Simulation summary

1. hexagonal CuPdCo4 [P-6], under uniaxial strain of +0.8% in the [11-20] direction: DFT-PBEsol unit-cell edge length a 4.370 Å, c-axis lattice parameter 4.103 Å, crystallographic density D_x 9.871 g/cm^3, mean nearest-neighbour distance 2.487 Å, d_min(Co–first shell) 2.468 Å, longest center-to-vertex distance in the Co coordination polyhedron 2.642 Å
2. rhombohedral Nb2Ta2SiC2 [R3m], R3m configuration, 43% heteroatomic pairs: DFT (r2SCAN) unit-cell edge length a 3.115 Å, c-axis lattice parameter 35.05 Å, crystallographic density D_x 10.14 g/cm^3, mean nearest-neighbour distance 2.264 Å
3. C10H10Br2N2 [P-1], at 1 GPa: rVV10 unit-cell edge length a 6.393 Å, unit cell dimension b 7.015 Å, c-axis lattice parameter 7.043 Å, crystallographic density D_x 2.025 g/cm^3, mean nearest-neighbour distance 1.199 Å, d_min(C–first shell) 1.086 Å; vs measured: C10H10Br2N2 (P-1): a = 4.897, b = 7.654, c = 7.971 Å (single crystal, 293 K, single-crystal X-ray diffraction, on the paper's own axes)
4. BaLaAuTe3 [Cmcm]: DFT-PBEsol unit-cell edge length a 4.506 Å, unit cell dimension b 14.86 Å, c-axis lattice parameter 11.63 Å, crystallographic density D_x 7.303 g/cm^3, mean nearest-neighbour distance 2.946 Å